DFT results

DFT-r2SCAN run on InPS4 (No. 82), at a pressure of 2 GPa finished: computed minimum direct band gap = 2.832 eV [observed: InPS4 (I-4) at ambient pressure: band gap = 3.44 eV]